Relaxed structures from a DFT study of Re on Cu's site in Cu2O (Pn-3m)

They can include metastable forms and reference structures, such as a clean host or a free molecule. Learned potentials proposed many of the starting structures, and made any amorphous part.

A periodic cell (Cu35O18Re, charge +2), relaxed in r2SCAN with forces of up to 0.14 eV/Å left:
54
Lattice="0 -4.2466 -8.4931 -8.4931 0 4.2466 -4.2466 8.4931 0" pbc="T T T"
O -3.242 1.116 -7.479
Cu -4.301 2.275 -6.511
Cu -6.296 4.274 -6.535
Cu -4.293 -2.11 -6.415
Cu -2.201 0.048 -6.408
Cu -6.396 0.029 -6.325
O -1.117 -1.053 -5.411
O -5.34 -1.077 -5.312
O -5.323 3.257 -5.332
O -9.58 3.305 -5.248
Cu -6.448 -2.168 -4.309
Cu -6.363 2.17 -4.282
Cu -4.216 4.241 -4.254
Cu -2.107 -2.059 -4.241
Cu -8.456 0.01 -4.234
Cu -4.268 -0.021 -4.244
Cu -10.763 2.311 -4.244
Cu -8.489 4.333 -4.186
O -7.411 1.108 -3.207
O -3.214 1.066 -3.191
O -7.34 5.337 -3.155
O -7.377 -3.275 -3.118
Cu -8.56 -2.179 -2.18
Cu -6.39 -0.019 -2.185
Cu -4.219 6.351 -2.17
Cu -2.112 0.072 -2.093
Cu -8.445 2.119 -2.082
Cu -4.281 2.118 -2.127
Cu -6.327 4.247 -2.081
Cu -8.448 6.361 -2.12
Cu -10.528 4.207 -2.02
O -5.343 -1.096 -1.127
O -5.319 7.38 -1.095
O -9.465 3.15 -0.962
O -5.327 3.139 -1.019
Cu -8.552 -0.017 -0.072
Cu -4.286 -0.027 -0.065
Cu -10.612 6.303 -0.073
Re -0.07 0.073 -0.023
Cu -2.04 1.999 -0.011
Cu -10.599 2.109 0.034
Cu -6.42 2.097 0.031
Cu -4.295 4.26 -0.002
Cu -8.453 4.271 0.087
Cu -6.383 6.421 0.093
O -7.521 1.027 1.037
O -3.266 1.056 1.013
O -11.627 5.279 1.051
O -7.463 5.386 1.167
Cu -10.572 4.229 2.125
Cu -8.527 6.446 2.225
Cu -6.537 0.059 2.262
Cu -8.528 1.998 2.262
O -9.548 3.206 3.235

A periodic cell (Cu35O18Re, charge +2, atomic moments summing to 1.9 μB), relaxed in r2SCAN with forces of up to 0.12 eV/Å left:
54
Lattice="0 -4.2466 -8.4931 -8.4931 0 4.2466 -4.2466 8.4931 0" pbc="T T T"
Re -0.044 -4.232 -8.463
O -3.239 1.117 -7.475
Cu -4.236 -2.141 -6.457
Cu -4.255 2.276 -6.464
Cu -6.231 4.245 -6.514
Cu -2.188 0.043 -6.42
O -1.119 -1.079 -5.43
O -5.254 -1.048 -5.39
O -5.248 3.273 -5.278
O -9.544 3.273 -5.238
Cu -6.292 -2.088 -4.285
Cu -2.105 -2.089 -4.261
Cu -4.237 0.03 -4.306
Cu -6.319 2.18 -4.262
Cu -8.454 -0.003 -4.248
Cu -10.735 2.301 -4.226
Cu -8.444 4.306 -4.189
Cu -4.163 4.261 -4.169
O -7.401 1.102 -3.24
O -3.244 1.122 -3.216
O -7.281 -3.153 -3.148
O -7.336 5.337 -3.149
Cu -8.491 -2.159 -2.171
Cu -6.398 -0.011 -2.179
Cu -2.2 -0.001 -2.211
Cu -8.434 2.112 -2.117
Cu -4.302 2.132 -2.113
Cu -10.512 4.236 -2.066
Cu -6.331 4.246 -2.069
Cu -8.471 6.366 -2.14
Cu -4.207 6.369 -2.091
O -5.374 -1.112 -1.128
O -5.409 7.394 -1.149
O -9.478 3.144 -1.018
O -5.344 3.136 -0.99
Cu -4.302 -0.063 -0.07
Cu -8.554 -0.044 -0.084
Cu -2.031 1.944 -0.011
Cu -10.613 2.135 0.004
Cu -6.426 2.064 0.041
Cu -4.288 4.246 0.011
Cu -8.476 4.263 0.042
Cu -10.619 6.313 -0.025
Cu -6.401 6.388 0.043
O -7.508 0.967 1.045
O -3.226 0.974 1.002
O -7.47 5.352 1.132
O -11.587 5.302 1.155
Cu -6.378 4.26 2.12
Cu -8.493 1.972 2.226
Cu -10.538 4.199 2.178
Cu -8.516 6.408 2.212
Cu -6.519 0.007 2.274
O -9.507 3.122 3.248

A periodic cell (Cu35O18Re), relaxed in r2SCAN with forces of up to 0.12 eV/Å left:
54
Lattice="0 -4.2466 -8.4931 -8.4931 0 4.2466 -4.2466 8.4931 0" pbc="T T T"
O -3.204 0.955 -7.38
Cu -4.32 -2.15 -6.373
Cu -6.292 4.193 -6.381
Cu -2.125 -0.08 -6.317
Cu -4.231 2.166 -6.349
O -9.52 3.006 -5.388
O -5.363 -1.056 -5.318
O -1.002 -1.056 -5.231
O -5.356 3.101 -5.17
Cu -6.493 -2.365 -4.579
Cu -8.638 -0.069 -4.272
Cu -4.294 0.002 -4.266
Cu -8.551 4.166 -4.33
Cu -2.132 -2.102 -4.234
Cu -6.46 2.023 -4.181
Cu -10.668 2.073 -4.244
Cu -4.332 4.248 -4.158
Re -12.459 4.392 -3.937
O -7.514 5.292 -3.289
O -7.555 0.936 -3.171
O -3.229 1.067 -3.203
O -7.196 -3.007 -2.843
Cu -8.973 -2.296 -2.316
Cu -10.635 3.753 -2.311
Cu -4.22 -2.101 -2.187
Cu -4.299 2.154 -2.163
Cu -6.446 4.261 -2.205
Cu -6.371 0.023 -2.099
Cu -2.1 0.137 -2.087
Cu -4.112 6.594 -2.064
Cu -8.499 2.052 -2.041
O -5.267 -1.064 -1.101
O -5.354 3.252 -1.13
O -0.858 -0.71 -1.002
O -9.463 3.188 -0.949
Cu -8.429 0.035 0.03
Cu -4.221 -0.009 -0.023
Cu -10.606 2.131 0.033
Cu -2.157 2.088 -0.002
Cu -6.368 2.167 -0.037
Cu -4.266 4.219 -0.009
Cu -8.333 4.3 -0.023
Cu -10.563 6.441 0.051
Cu -6.067 6.611 0.103
O -7.218 5.421 0.921
O -11.749 5.424 1.029
O -3.219 1.024 1.105
O -7.366 1.105 1.078
Cu -8.38 6.341 2.01
Cu -8.468 2.163 2.139
Cu -10.712 4.315 2.069
Cu -6.322 4.278 2.05
Cu -6.353 -0.021 2.183
O -9.69 3.183 3.083

A periodic cell (Cu35O18Re, atomic moments summing to 1.9 μB), relaxed in r2SCAN with forces of up to 0.22 eV/Å left:
54
Lattice="0 -4.2466 -8.4931 -8.4931 0 4.2466 -4.2466 8.4931 0" pbc="T T T"
O -3.279 0.885 -7.469
Cu -4.273 -2.176 -6.413
Cu -6.345 0.016 -6.385
Cu -2.13 -0.047 -6.378
Cu -4.287 2.087 -6.438
Cu -6.292 4.164 -6.439
O -5.237 -1.022 -5.358
O -0.923 -0.951 -5.317
O -5.351 3.065 -5.255
O -9.534 3.138 -5.193
Cu -1.989 -2.011 -4.264
Cu -4.165 0.003 -4.264
Cu -4.28 4.187 -4.268
Cu -8.418 4.261 -4.25
Cu -6.231 -2.059 -4.208
Cu -8.625 0.044 -4.223
Cu -10.718 2.068 -4.217
Cu -6.451 2.064 -4.187
Re -8.366 -4.083 -4.027
O -7.324 5.383 -3.269
O -3.119 1.053 -3.165
O -7.531 1.028 -3.114
O -7.19 -2.961 -2.927
Cu -8.962 -2.285 -2.335
Cu -10.842 3.772 -2.307
Cu -4.146 -2.08 -2.192
Cu -6.384 4.244 -2.175
Cu -6.361 0.009 -2.131
Cu -4.28 2.054 -2.149
Cu -4.2 6.458 -2.139
Cu -2.029 0.067 -2.049
Cu -8.528 2.136 -2.034
O -5.295 -1.115 -1.139
O -5.418 3.085 -1.132
O -9.565 3.26 -1.018
O -5.226 7.469 -0.978
Cu -4.275 -0.069 -0.042
Cu -2.155 2.057 -0.019
Cu -10.608 2.172 0.028
Cu -4.345 4.104 -0.046
Cu -8.49 4.321 0.008
Cu -10.577 6.379 -0.006
Cu -8.409 0.056 0.082
Cu -6.411 2.101 0.065
Cu -6.333 6.408 0.056
O -3.251 0.962 1.048
O -11.744 5.357 0.97
O -7.423 5.349 1.092
O -7.417 1.096 1.23
Cu -10.697 4.317 2.069
Cu -8.49 6.377 2.187
Cu -8.508 2.123 2.31
Cu -6.421 0.027 2.365
O -9.683 3.267 3.171

A periodic cell (Cu35O18Re, atomic moments summing to 3.9 μB), relaxed in r2SCAN with forces of up to 0.20 eV/Å left:
54
Lattice="0 -4.2466 -8.4931 -8.4931 0 4.2466 -4.2466 8.4931 0" pbc="T T T"
O -3.184 1.202 -7.485
Cu -2.228 0.06 -6.419
Cu -4.206 2.287 -6.397
Cu -6.224 4.268 -6.388
Cu -4.208 -2.117 -6.347
Cu -6.33 -0.042 -6.347
O -1.285 -1.123 -5.383
O -9.484 3.231 -5.381
O -5.252 -1.057 -5.27
O -5.282 3.196 -5.191
Cu -6.593 -2.305 -4.794
Cu -8.499 -0.072 -4.354
Cu -10.665 2.328 -4.288
Re -8.352 -4.11 -4.151
Cu -2.241 -2.147 -4.198
Cu -4.252 0.008 -4.173
Cu -6.367 2.088 -4.215
Cu -2.107 2.083 -4.238
Cu -8.45 4.228 -4.237
Cu -4.222 4.273 -4.155
O -7.475 0.98 -3.254
O -3.194 1.095 -3.138
O -7.457 5.258 -3.083
O -7.174 -2.927 -2.984
Cu -8.503 2.046 -2.166
Cu -8.531 -2.094 -2.077
Cu -6.377 0.035 -2.124
Cu -2.138 0.006 -2.098
Cu -4.241 2.158 -2.067
Cu -4.227 6.417 -2.103
Cu -6.361 4.227 -2.038
Cu -10.53 4.283 -2.034
Cu -8.462 6.383 -2.037
O -5.287 -0.992 -1.062
O -9.517 3.102 -1.062
O -5.287 3.188 -0.972
O -5.337 7.423 -1.032
Cu -8.643 -0.073 -0.142
Cu -6.412 2.054 -0.061
Cu -4.222 0.028 0.032
Cu -2.002 2.011 -0.003
Cu -8.463 4.169 0.011
Cu -4.237 4.311 0.03
Cu -10.578 6.427 0.003
Cu -6.353 6.352 0.075
O -7.512 0.933 0.878
O -3.139 1.057 1.1
O -7.414 5.237 1.084
O -11.638 5.386 1.081
Cu -6.438 -0.021 2.088
Cu -8.521 1.988 2.055
Cu -10.615 4.251 2.093
Cu -8.475 6.336 2.107
O -9.58 3.125 3.09

A periodic cell (Cu35O18Re, charge -2), relaxed in r2SCAN with forces of up to 0.23 eV/Å left:
54
Lattice="0 -4.2466 -8.4931 -8.4931 0 4.2466 -4.2466 8.4931 0" pbc="T T T"
O -3.228 0.987 -7.416
Cu -4.319 2.201 -6.456
Cu -2.163 -0.042 -6.304
Cu -6.409 4.35 -6.295
Cu -4.527 -1.863 -6.188
O -9.523 3.049 -5.419
O -1.007 -1.006 -5.212
O -5.596 -0.743 -5.195
O -5.472 3.049 -5.219
Cu -6.603 -2.189 -4.53
Cu -4.293 4.156 -4.371
Cu -2.084 -2.191 -4.288
Cu -10.652 2.076 -4.269
Cu -8.49 4.116 -4.316
Cu -8.662 -0.039 -4.213
Cu -4.245 -0.018 -4.158
Cu -6.509 2.004 -4.151
Re -8.504 -4.113 -4.073
Cu -2.068 1.972 -4.129
O -7.424 5.209 -3.258
O -2.989 0.777 -3.077
O -7.55 0.912 -3.097
O -7.268 -3.073 -2.998
Cu -8.964 -2.303 -2.254
Cu -10.743 3.827 -2.312
Cu -6.366 4.067 -2.256
Cu -3.84 6.348 -2.34
Cu -8.388 6.353 -2.198
Cu -6.301 0.024 -2.089
Cu -4.087 1.934 -2.111
Cu -8.553 2.045 -2.046
Cu -2.026 0.325 -1.454
O -5.213 3.099 -1.192
O -4.798 7.337 -1.19
O -5.091 -0.977 -1.145
O -9.613 3.112 -0.983
Cu -8.45 4.286 -0.153
Cu -10.415 6.406 -0.167
Cu -8.363 0.055 0.008
Cu -6.316 2.158 -0.042
Cu -4.189 4.124 -0.036
Cu -4.135 0.085 0.085
Cu -2.221 2.139 0.195
Cu -6.268 7.037 0.305
O -11.537 5.233 0.682
O -7.31 5.449 0.696
O -7.394 1.185 1.091
O -3.459 1.261 1.382
Cu -10.619 4.244 1.936
Cu -8.401 6.399 1.889
Cu -6.433 4.463 1.974
Cu -6.37 0.062 2.202
Cu -8.576 2.093 2.251
O -9.748 3.239 3.177

A periodic cell (Cu35O18Re, charge -1, atomic moments summing to 0.9 μB), relaxed in r2SCAN with forces of up to 0.28 eV/Å left:
54
Lattice="0 -4.2466 -8.4931 -8.4931 0 4.2466 -4.2466 8.4931 0" pbc="T T T"
O -3.224 1.005 -7.427
O -3.31 -2.951 -7.152
Cu -4.32 2.18 -6.443
Cu -2.169 -0.026 -6.32
Cu -6.377 4.332 -6.281
Cu -4.459 -1.905 -6.219
O -9.545 3.081 -5.403
O -1.084 -1.066 -5.239
O -5.542 -0.819 -5.209
O -5.464 3.042 -5.216
Cu -6.615 -2.224 -4.579
Cu -4.275 4.13 -4.357
Cu -10.652 2.098 -4.26
Cu -8.532 4.15 -4.292
Cu -2.158 -2.192 -4.25
Cu -8.596 -0.035 -4.242
Cu -2.06 1.999 -4.155
Re -8.471 -4.171 -4.145
Cu -4.262 -0.016 -4.142
Cu -6.491 1.993 -4.135
O -7.484 5.221 -3.206
O -3.021 0.845 -3.084
O -7.525 0.901 -3.075
O -7.306 -3.095 -3.037
Cu -3.974 6.309 -2.359
Cu -10.769 3.84 -2.286
Cu -8.85 -2.282 -2.23
Cu -6.38 4.119 -2.22
Cu -6.275 0.023 -2.053
Cu -4.121 1.994 -2.127
Cu -8.397 6.384 -2.124
Cu -8.55 2.042 -2.049
Cu -2.013 0.317 -1.528
O -5.232 3.133 -1.173
O -4.906 7.316 -1.186
O -5.072 -0.94 -1.053
O -9.595 3.136 -1.003
Cu -6.342 2.157 -0.06
Cu -8.46 4.302 -0.126
Cu -10.431 6.433 -0.119
Cu -8.433 0.008 -0.034
Cu -4.191 4.16 -0.05
Cu -4.087 0.128 0.121
Cu -2.125 2.172 0.133
Cu -6.272 6.972 0.313
O -11.562 5.247 0.702
O -7.333 5.439 0.784
O -7.41 1.119 1.018
Cu -10.6 4.272 1.933
Cu -6.426 4.405 2.002
Cu -8.427 6.39 1.956
Cu -6.385 0.044 2.16
Cu -8.543 2.073 2.18
O -9.668 3.254 3.122

A periodic cell (Cu35O18Re, charge -1, atomic moments summing to 2.9 μB), relaxed in r2SCAN with forces of up to 0.16 eV/Å left:
54
Lattice="0 -4.2466 -8.4931 -8.4931 0 4.2466 -4.2466 8.4931 0" pbc="T T T"
O -3.243 0.885 -7.439
Cu -4.203 2.326 -6.579
Cu -0.453 -2.353 -6.471
Cu -4.275 -2.143 -6.447
Cu -2.106 -0.053 -6.355
Cu -6.28 4.164 -6.426
O -5.267 -0.968 -5.45
O -0.919 -0.955 -5.271
O -5.39 3.005 -5.241
O -9.521 3.085 -5.222
Cu -6.239 -2.006 -4.282
Cu -2.017 -2.038 -4.272
Cu -8.626 -0.006 -4.252
Cu -4.231 -0.001 -4.277
Cu -8.434 4.216 -4.265
Cu -4.32 4.168 -4.303
Cu -6.481 2.007 -4.188
Cu -2.128 2.127 -4.208
Cu -10.693 2.117 -4.14
Re -8.301 -4.038 -4.046
O -7.376 5.368 -3.29
O -3.188 1.04 -3.177
O -7.543 0.955 -3.121
O -7.1 -2.866 -2.926
Cu -4.171 -2.086 -2.193
Cu -4.313 2.079 -2.164
Cu -10.745 3.939 -2.185
Cu -6.399 4.261 -2.196
Cu -4.188 6.415 -2.181
Cu -6.351 -0.02 -2.121
Cu -2.057 0.077 -2.094
Cu -8.517 2.078 -2.045
O -5.277 -1.111 -1.106
O -5.407 3.142 -1.135
O -5.173 7.523 -1.089
O -9.52 3.18 -0.976
Cu -4.305 4.153 -0.061
Cu -4.264 -0.051 -0.025
Cu -2.111 2.048 0.017
Cu -6.394 2.126 0.048
Cu -8.457 4.325 -0.028
Cu -10.582 6.353 -0.025
Cu -6.242 6.491 -0.003
Cu -8.368 0.056 0.086
O -11.75 5.314 0.929
O -7.386 5.428 0.974
O -3.238 0.973 1.062
O -7.368 1.102 1.22
Cu -10.724 4.277 2.043
Cu -6.364 4.32 2.017
Cu -8.471 6.368 2.122
Cu -8.482 2.134 2.281
Cu -6.378 0.026 2.361
O -9.697 3.24 3.139

A periodic cell (Cu35O18Re, charge +1, atomic moments summing to 1 μB), relaxed in r2SCAN with forces of up to 0.16 eV/Å left:
54
Lattice="0 -4.2466 -8.4931 -8.4931 0 4.2466 -4.2466 8.4931 0" pbc="T T T"
O -3.197 1.125 -7.442
Cu -6.285 4.256 -6.477
Cu -2.155 0.035 -6.398
Cu -4.268 2.217 -6.413
Cu -4.297 -2.101 -6.332
Cu -6.404 0.016 -6.291
O -1.089 -1.089 -5.406
O -5.34 3.191 -5.275
O -9.576 3.316 -5.265
O -5.365 -1.077 -5.242
Cu -6.713 -2.179 -4.546
Cu -2.091 -2.109 -4.257
Cu -8.523 -0.036 -4.29
Re -8.516 -4.119 -4.245
Cu -4.272 -0.005 -4.226
Cu -6.384 2.098 -4.238
Cu -10.722 2.295 -4.241
Cu -8.452 4.29 -4.193
Cu -4.261 4.256 -4.249
O -7.444 0.994 -3.215
O -3.181 1.046 -3.178
O -7.306 -3.305 -3.079
O -7.341 5.319 -3.148
Cu -8.685 -2.243 -2.31
Cu -6.331 -0.002 -2.153
Cu -4.206 6.459 -2.161
Cu -8.43 2.051 -2.084
Cu -4.237 2.11 -2.116
Cu -6.304 4.237 -2.092
Cu -8.403 6.359 -2.086
Cu -2.046 0.16 -2.015
Cu -10.457 4.185 -1.999
O -5.243 -1.042 -1.1
O -9.415 3.107 -0.952
O -5.264 3.173 -1.023
O -5.309 7.41 -1.014
Cu -8.522 -0.026 -0.096
Cu -10.576 6.397 -0.07
Cu -4.238 0.035 0.004
Cu -2.035 2.032 -0.017
Cu -10.568 2.086 0.042
Cu -6.38 2.119 -0.008
Cu -4.237 4.283 0.01
Cu -8.433 4.248 0.1
Cu -6.367 6.43 0.157
O -7.498 1.055 0.974
O -11.693 5.393 0.972
O -3.231 1.109 1.093
O -7.46 5.369 1.184
Cu -10.654 4.341 2.06
Cu -6.53 0.074 2.224
Cu -8.564 2.047 2.17
Cu -8.535 6.461 2.202
O -9.65 3.259 3.117

A periodic cell (Cu35O18Re, charge +1, atomic moments summing to 2.9 μB), relaxed in r2SCAN with forces of up to 0.13 eV/Å left:
54
Lattice="0 -4.2466 -8.4931 -8.4931 0 4.2466 -4.2466 8.4931 0" pbc="T T T"
O -3.238 1.13 -7.477
Cu -2.201 0.042 -6.423
Cu -4.297 2.192 -6.421
Cu -6.323 4.276 -6.445
Cu -4.275 -2.102 -6.345
Cu -6.409 0.024 -6.286
O -1.139 -1.059 -5.408
O -5.357 -1.077 -5.265
O -5.336 3.209 -5.3
O -9.595 3.318 -5.274
Cu -6.596 -2.163 -4.395
Cu -8.501 -0.014 -4.269
Cu -6.381 2.128 -4.253
Cu -10.749 2.299 -4.255
Cu -4.241 4.245 -4.263
Cu -2.126 -2.089 -4.25
Cu -4.27 -0.011 -4.227
Cu -8.472 4.299 -4.2
O -7.431 1.036 -3.217
O -3.164 1.031 -3.18
O -7.352 5.308 -3.147
O -7.344 -3.276 -3.042
Cu -6.35 -0.002 -2.166
Cu -4.256 6.361 -2.21
Cu -8.535 -2.162 -2.147
Cu -2.088 0.027 -2.062
Cu -8.432 2.073 -2.088
Cu -4.23 2.099 -2.136
Cu -6.315 4.216 -2.099
Cu -8.413 6.363 -2.091
Cu -10.463 4.218 -2.002
O -5.259 -1.035 -1.113
O -5.337 7.316 -1.053
O -9.435 3.117 -0.966
O -5.284 3.13 -1.038
Cu -8.557 -0.013 -0.093
Cu -10.575 6.39 -0.082
Cu -4.251 0.027 -0.001
Cu -2.037 2.034 -0.022
Cu -10.576 2.091 0.034
Cu -6.401 2.086 -0.016
Cu -4.269 4.255 -0.008
Cu -8.45 4.235 0.104
Cu -6.418 6.362 0.099
O -7.527 1.051 0.991
O -11.659 5.357 0.966
O -3.226 1.098 1.077
O -7.485 5.352 1.192
Cu -10.642 4.316 2.078
Cu -6.518 0.072 2.198
Cu -8.561 2.064 2.192
Cu -8.555 6.457 2.191
O -9.624 3.259 3.155
Re -8.575 0.18 4.174

A periodic cell (Cu35O18Re, charge +3, atomic moments summing to 2.9 μB), relaxed in r2SCAN:
54
Lattice="0 -4.2466 -8.4931 -8.4931 0 4.2466 -4.2466 8.4931 0" pbc="T T T"
O -3.238 1.124 -7.502
Cu -6.354 4.297 -6.475
Cu -4.312 -2.094 -6.396
Cu -2.204 0.035 -6.438
Cu -4.302 2.187 -6.447
Cu -6.424 0.046 -6.311
O -1.133 -1.056 -5.417
O -5.326 3.251 -5.358
O -5.378 -1.07 -5.303
O -9.573 3.321 -5.253
Cu -2.123 -2.074 -4.25
Cu -10.669 2.24 -4.252
Cu -6.359 2.188 -4.269
Cu -4.228 4.231 -4.267
Cu -6.42 -2.153 -4.24
Cu -4.282 -0.033 -4.246
Cu -8.483 0.051 -4.235
Cu -8.438 4.309 -4.196
O -3.194 1.028 -3.207
O -7.394 1.101 -3.209
O -7.348 -3.277 -3.077
O -7.325 5.319 -3.137
Cu -6.38 -0.022 -2.173
Cu -4.258 6.341 -2.206
Cu -8.469 -2.138 -2.12
Cu -2.136 -0.022 -2.12
Cu -8.417 2.108 -2.078
Cu -4.259 2.076 -2.144
Cu -6.305 4.208 -2.088
Cu -8.426 6.351 -2.095
Cu -10.488 4.222 -1.989
O -5.33 -1.097 -1.117
O -5.307 7.365 -1.09
O -9.441 3.13 -0.951
O -5.295 3.099 -1.026
Cu -8.586 -0.008 -0.066
Re -0.178 0.257 -0.058
Cu -10.625 6.33 -0.061
Cu -4.324 -0.007 -0.033
Cu -10.585 2.084 0.023
Cu -6.421 2.081 0.017
Cu -2.134 2.094 -0.013
Cu -4.243 4.212 -0.02
Cu -6.393 6.371 0.031
Cu -8.441 4.248 0.105
O -7.538 1.029 1.04
O -3.279 1.077 1.025
O -11.649 5.282 1.033
O -7.467 5.397 1.154
Cu -10.601 4.258 2.133
Cu -6.505 0.067 2.227
Cu -8.531 2.081 2.194
Cu -8.53 6.473 2.195
O -9.56 3.224 3.229

A periodic cell (Cu35O18Re, charge +2, atomic moments summing to 2 μB), relaxed in r2SCAN with forces of up to 0.24 eV/Å left:
54
Lattice="0 -4.2466 -8.4931 -8.4931 0 4.2466 -4.2466 8.4931 0" pbc="T T T"
O -3.197 1.124 -7.534
Cu -2.181 0.008 -6.49
Cu -4.266 2.163 -6.473
Cu -6.326 4.274 -6.517
Cu -4.305 -2.135 -6.365
Cu -6.385 -0.01 -6.307
O -1.114 -1.103 -5.492
O -5.319 3.206 -5.38
O -5.372 -1.128 -5.258
O -9.573 3.321 -5.334
Cu -6.755 -2.188 -4.569
Cu -2.111 -2.095 -4.307
Cu -8.508 -0.025 -4.321
Cu -4.304 0.005 -4.284
Cu -6.362 2.134 -4.306
Cu -10.675 2.248 -4.325
Cu -4.257 4.255 -4.318
Cu -8.44 4.281 -4.244
O -7.43 1.034 -3.282
O -3.229 1.101 -3.262
O -7.33 5.311 -3.193
O -7.309 -3.364 -3.111
Cu -8.484 -2.22 -2.199
Cu -6.374 -0.036 -2.234
Cu -4.289 2.126 -2.165
Cu -4.268 6.431 -2.247
Cu -2.159 0.099 -2.135
Cu -8.409 2.068 -2.125
Cu -6.312 4.23 -2.113
Cu -8.393 6.361 -2.142
Cu -10.393 4.196 -2.035
O -5.284 -1.071 -1.18
O -5.332 7.449 -1.119
O -9.365 3.126 -0.966
O -5.317 3.135 -1.026
Cu -10.621 6.364 -0.164
Cu -8.584 -0.031 -0.15
Cu -4.288 -0.007 -0.058
Cu -2.108 2.047 -0.07
Re -0.12 0.194 -0.033
Cu -10.574 2.122 -0.017
Cu -6.436 2.081 -0.01
Cu -4.26 4.263 -0.043
Cu -8.369 4.249 0.096
Cu -6.364 6.442 0.062
O -11.699 5.376 0.933
O -7.577 1.025 0.975
O -3.271 1.075 1.023
O -7.394 5.384 1.16
Cu -10.663 4.342 2.038
Cu -8.625 2.071 2.135
Cu -6.536 0.047 2.156
Cu -8.512 6.456 2.151
O -9.668 3.265 3.117

A periodic cell (Cu35O18Re, charge +1, atomic moments summing to 2.9 μB), relaxed in r2SCAN with forces of up to 0.19 eV/Å left:
54
Lattice="0 -4.2466 -8.4931 -8.4931 0 4.2466 -4.2466 8.4931 0" pbc="T T T"
Re -4.246 4.261 -8.438
O -3.241 1.107 -7.466
Cu -6.264 4.247 -6.468
Cu -4.271 -2.158 -6.45
Cu -2.203 0.029 -6.419
Cu -4.279 2.226 -6.431
O -5.395 -1.117 -5.431
O -1.127 -1.066 -5.418
O -9.528 3.234 -5.262
O -5.287 3.233 -5.249
Cu -6.437 -2.214 -4.371
Cu -4.368 -0.021 -4.372
Cu -2.121 -2.105 -4.285
Cu -8.482 -0.04 -4.269
Cu -6.38 2.148 -4.256
Cu -2.14 2.102 -4.236
Cu -10.743 2.29 -4.235
Cu -4.186 4.237 -4.18
Cu -8.438 4.261 -4.201
O -3.336 1.066 -3.306
O -7.459 1.066 -3.237
O -7.348 5.32 -3.163
O -7.255 -3.208 -3.029
Cu -2.24 0.008 -2.284
Cu -6.408 -0.014 -2.189
Cu -4.316 2.116 -2.164
Cu -4.183 6.379 -2.17
Cu -8.493 -2.151 -2.141
Cu -4.202 -2.118 -2.149
Cu -8.444 2.087 -2.079
Cu -6.317 4.238 -2.099
Cu -10.441 4.188 -1.995
O -5.33 7.495 -1.261
O -5.329 -1.075 -1.149
O -5.316 3.143 -1.021
O -9.419 3.117 -0.915
Cu -8.552 -0.028 -0.086
Cu -4.282 -0.018 -0.066
Cu -10.567 6.333 -0.055
Cu -1.996 1.947 -0.007
Cu -6.403 2.063 -0.006
Cu -4.285 4.261 -0.005
Cu -6.271 6.536 0.02
Cu -8.402 4.308 0.051
O -7.474 0.973 1.015
O -3.212 1.001 1.022
O -7.374 5.468 1.045
O -11.575 5.302 1.079
Cu -10.536 4.205 2.114
Cu -6.393 4.302 2.066
Cu -8.471 6.446 2.145
Cu -6.436 0.005 2.21
Cu -8.477 2 2.182
O -9.53 3.128 3.188

A periodic cell (Cu35O18Re, charge +1, atomic moments summing to 3 μB), relaxed in r2SCAN with forces of up to 0.26 eV/Å left:
54
Lattice="0 -4.2466 -8.4931 -8.4931 0 4.2466 -4.2466 8.4931 0" pbc="T T T"
O -3.122 1.012 -7.378
Cu -4.267 -2.175 -6.402
Cu -2.066 -0.094 -6.353
Cu -6.278 0.065 -6.379
Cu -6.347 4.222 -6.415
Cu -4.268 1.95 -6.267
O -0.937 -1.205 -5.417
O -5.363 -1.159 -5.334
O -5.339 3.133 -5.315
O -9.532 3.22 -5.213
Cu -6.85 -1.993 -4.513
Cu -8.584 0.052 -4.418
Cu -2.012 -2.176 -4.29
Cu -4.313 -0.06 -4.302
Cu -6.39 2.087 -4.26
Re -8.395 -3.879 -4.197
Cu -10.547 2.074 -4.192
Cu -4.328 4.19 -4.193
Cu -8.442 4.226 -4.117
O -7.453 0.973 -3.28
O -3.292 1.045 -3.237
O -7.32 5.321 -3.154
Cu -8.446 -1.826 -2.688
O -11.873 4.364 -2.575
Cu -6.386 -0.135 -2.259
Cu -2.16 0.078 -2.15
Cu -4.225 6.504 -2.207
Cu -4.295 2.14 -2.146
Cu -6.282 4.25 -2.077
Cu -8.386 6.354 -2.082
Cu -8.314 1.988 -2.024
Cu -10.323 3.852 -1.85
O -5.28 -1.078 -1.122
O -5.209 7.615 -1.106
O -5.287 3.157 -0.98
O -9.168 2.974 -0.737
Cu -8.447 -0.099 -0.074
Cu -4.223 0.004 -0.071
Cu -2.083 2.084 -0.068
Cu -10.58 6.365 -0.062
Cu -4.188 4.208 0.05
Cu -6.276 6.559 -0.006
Cu -10.517 2.012 0.087
Cu -6.34 2.052 0.059
Cu -8.254 4.3 0.126
O -3.173 1.047 1.029
O -11.752 5.391 0.951
O -7.457 0.978 1.059
O -7.289 5.503 1.114
Cu -8.581 2.09 2.028
Cu -10.75 4.302 2.016
Cu -8.447 6.463 2.179
Cu -6.468 0.031 2.321
O -9.674 3.229 3.011
